formula, space group, case, theory, volume [Å³ per atom], measured
Al1 Si1, P21/m, -, r²SCAN+D3(BJ), 16, -
Ga2 Ru1, Fddd, biaxially strained by +0.75% in the (001) plane, WC, 14, -
Br1 F2 Na1, P63/mmc, -, BLYP, 20, -
Bi1 In4 S4 Sb3, P1, -, rVV10, 30, -
silicon tetrabromide (SiBr4), I-42m, under an applied pressure of 1 GPa, rVV10, 30, "SiBr4 (P21/c) at ambient pressure: volume 33.91 Å³/atom (147 K, diffraction)"
BaZn2GeAl, I4mm, -, LDA, 21, -
Li1 O2 Sr1, P4/mmm, -, r²SCAN+D3(BJ)-ATM, 13, -
Bi1 Cu1 Sn1, P63mc, -, optB88-vdW, 26, -
sodium hexafluorobismuthate (NaBiF6), R-3, -, PET-MAD-S 1.6 (machine-learned potential), 16, volume 16.36 Å³/atom (diffraction)
Pt1 Ta4, I4/m, -, OFR2, 17, -
Ge2 Si3 Sn1, P3m1, under uniaxial strain of -1.6% in the [0001] direction, r2SCAN, 23, -
Mg1 Se2 Te3 Zn4, I-4m2, under uniaxial strain of -2.4% in the [001] direction, PBEsol, 26, -
As3 In4 N1, P3m1, under an applied pressure of 4.5 GPa, MACE-MPA-0 (machine-learned potential), 24, -
Cs1 H4 N2 Rb1, Pm, -, r2SCAN, 17, -
Sb3 Sc1 Se4 Te2, Pm, -, MACE-MPA-0+D3(BJ) (machine-learned potential), 27, -
Ag1 Ni1 Pd1 Sn1, I-4m2, -, rev-vdW-DF2, 16, -